DFT results

When tin indium oxide (Sn3In2O6) [I4/mmm, no. 139] is calculated with SevenNet-l3i5 (machine-learned potential) (remark: doubtful: it relaxed to a cell whose proportions differ from the given one's by over 8%), the formation energy is -1.1 eV atom⁻¹.
We ran GGA-PBEsol on C5 Ge1 Si4 [I-4, no. 82] and found that its c13 is 132.4 GPa, its c33 is 377.2 GPa, its c44 is 232.2 GPa, its Poisson's ratio (Voigt–Reuss–Hill average) is 0.172, its theoretical Vickers hardness (Hv, empirical model) is 27.09 GPa and its longitudinal wave velocity of the polycrystalline aggregate is 10.89 km s⁻¹.
We ran HSE06@PBE on Br3 Cl3 Cs2 Pb2 [Pmm2, no. 25] and found that its calculated bandgap is 2.4 eV. Experiment gives CsPbBr1.5Cl1.5 (alloy, Pnma) a band gap of 2.6 eV (diffuse reflectance).
We ran GGA-PBE on titanium hafnium silicide (TiHfSi4) [F222, no. 22] (in the TiTaSi4 lattice) and found that its calculated bandgap is 0.0 eV.
When Mg4CdO5 [Immm] is calculated with GGA-PBEsol, the formation energy is -2.4 eV atom⁻¹.
We ran PET-OMAD-S (machine-learned potential) on Li2AuAgSn2 intermetallic [P-6m2, no. 187] and found that its Voigt–Reuss–Hill shear modulus is 8.84 GPa, its Young's modulus (Voigt–Reuss–Hill average) is 25.34 GPa, its c11 is 93.24 GPa, its c12 is 89.43 GPa, its c13 is 26.22 GPa and its c33 is 105.1 GPa.
We ran PET-MAD-S 1.6+D3(BJ) (machine-learned potential) on rhombohedral Al4C3 (biaxially strained by +1.5% in the (0001) plane) and found that its softest optical mode frequency at q = 0 (negative if unstable) is 174.4 cm-1.
When B4 C4 Lu1 Y1 [P4/m, no. 83] is calculated with r2SCAN+SOC, the mean density of states in a window of roughly ±0.2 eV centred on EF is 0.165 states/eV per atom.
When indium gallium aluminum oxide (InGaAl2O6) [R3, no. 146] is calculated with GW (G₀W₀@PBE), the calculated minimum direct band gap is 5.024 eV.
When nevskite (BiSe) [P-3m1] (+1.6% biaxial strain in the (0001) plane, other dimensions held) is calculated with GFN1-xTB (tight binding), the strain energy per atom is 5.593 meV/atom and the mean in-plane stress σ∥ (positive = tensile) is 1.975 GPa.
We ran GGA-PBEsol on ThCu2 [P6/mmm] and found that its compression modulus is 106 GPa.
When Fe2GaO4 [Imma] is calculated with r²SCAN, the magnetization M is 0.1 μB/atom. When Fe2GaO4 (spinel, Fd-3m) is measured, the saturation moment per atom is 0.679 μB (quenched).
We ran rVV10 on Ge2SbGaTe5 [P3m1] and found that its lattice parameter along the a axis is 4.272 Å, its c-axis length is 17.07 Å, its density ρ is 6.001 g/cm³ and its average distance from each atom to its closest neighbor is 2.965 Å.
We ran r²SCAN on Cd4HfSnO8 [P2/m] (remark: doubtful) and found that its harmonic average of the effective mass of holes over crystal directions is 1.498 m_0.
When lead titanium tin oxide (PbTi2SnO6) [P4/mmm, no. 123] is calculated with GGA-PBEsol, the harmonic average of the effective mass of holes over crystal directions is 0.386 m_0.
We ran PET-OMat-S (machine-learned potential) on WPt intermetallic [P4/mmm, no. 123] and found that its formation energy is -0.2 eV atom⁻¹.